Computed values

orthorhombic FeB in No. 62, without spin polarization / r2SCAN (remark: doubtful: it includes the strain energy of another functional's geometry) / total energy with respect to the ferromagnetically initialised solution 287.1 meV per Fe atom
orthorhombic Pb2ZrSnO6 in No. 25 / PBEsol / distance from zirconium to the furthest atom in its first coordination sphere 2.213 Å
cubic Mg3ZnS4 in No. 221, ε_biax = -1.5% in the (001) plane / PET-OMAD-S+D3(BJ) (machine-learned potential) / strain-induced change in total energy 4.783 meV atom⁻¹ / average in-plane stress (σxx + σyy)/2 (tensile > 0) -3.161 GPa
triclinic Be4Se3S5 in No. 1 / r²SCAN+D3(BJ)-ATM / effective mass of electrons 0.41 m_0
trigonal CdZnS2 in No. 156 / GW (G₀W₀@PBE) / calculated electronic band gap 2.42 eV
trigonal ReRu4Ir3 in No. 156, -3% biaxial (11-20) strain at constant perpendicular cell length / PBEsol / density of electronic states g(E) within roughly 0.2 eV on either side of the Fermi level 0.681 states/eV per atom / strain-induced change in total energy 77.51 meV atom⁻¹ / average in-plane stress (σxx + σyy)/2 (tensile > 0) -32.30 GPa
tetragonal Pb2ZrTiO6 in No. 123, relaxed from Cmmm / MACE-MPA-0 (machine-learned potential) / volume 13.7 Å³ per atom
GaAs / LDA / volume 22.3 Å³ per atom; vs expt.: volume 22.59 Å³/atom (diffraction)
Mn3Co3S8 in R-3m, +2.4% biaxial strain in the (0001) plane / BLYP / magnetic moment per atom 0.44 μB per atom
In2Ga3YN6 in P3m1, -0.75% biaxial strain in the (0001) plane / PET-MAD-S 1.6+D3(BJ) (machine-learned potential) / strain-induced change in total energy 1.342 meV atom⁻¹ / average in-plane stress (σxx + σyy)/2 (tensile > 0) -2.112 GPa
orthorhombic SnTiO2Se in No. 25, at p = 10 GPa / PET-MAD-S 1.6 (machine-learned potential) / volume 15.0 Å³ per atom
BiSbSe3, sheet, +4.8% biaxial strain in its plane / PBEsol (remark: without LO-TO splitting) / maximum zone-center phonon frequency (no LO-TO splitting) 173 cm^-1